DFT results

compound & symmetry & case & experimental value & functional & remark & result \\
\hline
CdHg$_5$S$_2$Te$_4$ & P3m1 & - & - & N12-SX & - & computed gap between filled and empty levels 0.000 eV \\
TiTa$_3$RuCo$_7$ & R3m & - & - & GGA-PBEsol & - & density of states within about 0.4 eV of the Fermi level 1.404 states/eV per atom; spin polarisation near the Fermi level -6.86 %; largest spin moment on one atom 0.413 μB \\
NbSiSe & P4/nmm & sheet, 1-layer & - & OFR2 & - & density of states within about 0.2 eV of the Fermi level 0.390 states/eV per atom \\
MgRh$_2$BiO$_6$ & R3 & neutral rhodium-on-bismuth antisite defect (Rh$_{\mathrm{Bi}}$), 40 atoms per supercell & - & r²SCAN & doubtful: the average over energy may be far from the value at the Fermi level itself, and can even change the other way & density of states within about 0.4 eV of the Fermi level 0.299 states/eV per atom \\
Mn$_2$Cl$_2$BrI & Cm & neutral interstitial manganese (Mn$_{\mathrm{i}}$), 24 atoms per supercell & - & r2SCAN+rVV10 & - & largest shift of a host atom 0.318 Å \\
Pb$_2$GeBr$_6$ & P-31m & - & - & SG4 & - & hole mass (harmonic mean over directions) 0.980 m_e \\
CuHf$_2$Bi$_3$ & P-4m2 & - & - & HSE & - & density of states within about 0.4 eV of the Fermi level 0.411 states/eV per atom \\
Fe3Pt4Ni2 & C2/m & (100) surface, 11.8 Å film & - & r²SCAN & - & work function 4.56 eV \\
CoNi & P-6m2 & - & Co0.5Ni0.5 (alloy, Fm-3m): saturation moment per atom = 1.14 μB & TPSS & - & net moment 1.17 μB/atom \\
BaBi$_2$O$_6$(010) & Fddd & 8.1 Å slab & bulk BaBi2O6 (P-31m): band gap = 2.6 eV (powder, 295 K, diffuse reflectance) & HSEsol & - & computed smallest direct gap 2.892 eV \\
Sc$_3$CoZn$_2$ & P4/mmm & neutral missing scandium atom (V$_{\mathrm{Sc}}$) (next to 4 Co, 6 Sc and 4 Zn), 24 atoms per supercell & - & GGA-PBEsol & - & density of states within about 0.4 eV of the Fermi level 0.850 states/eV per atom; largest spin moment on one atom 0.000 μB \\
rhombohedral LaGaO3 & R-3c & P substituting for O, 16.7% P & undoped LaGaO3 (Pnma): band gap = 4.4 eV & DD-RSH-CAM & doubtful & computed widest gap near the Fermi level 1.020 eV; computed gap between filled and empty levels 1.020 eV \\
Sc$_8$Hf$_2$Zr & P-1 & substitutional tantalum impurity at the scandium site (Ta$_{\mathrm{Sc}}$) (next to 2 Hf, 9 Sc and 1 Zr), 1 of 24 replaced & - & optB88-vdW & - & density of states within about 0.4 eV of the Fermi level 1.567 states/eV per atom \\
Mg$_3$Ga$_2$Al & Ibam & - & - & PET-OMat-S (machine-learned potential) & - & bulk modulus 49 GPa \\
LiTlZnSe$_2$ & C2/m & - & - & HSE & - & energy of formation -0.86 eV/atom \\
FeCoNi$_8$ & P4/m & - & - & GGA-PBEsol & - & net moment 0.92 μB/atom \\